Measurements on VAu2 (Cmcm) find a volume of 15.93 Å³/atom (diffraction). According to r²SCAN, orthorhombic VAu2 (space group Cmcm, #63) has an average volume per atom of 16.7 Å3/atom.

In the lab, K2Mn(SO4)2·2H2O (P-1) shows a volume of 11.94 Å³/atom (diffraction). At the vdW-DF2 level, triclinic K2Mn(SO4)2·2H2O (space group P-1, #2) shows an average volume per atom of 12.5 Å3/atom.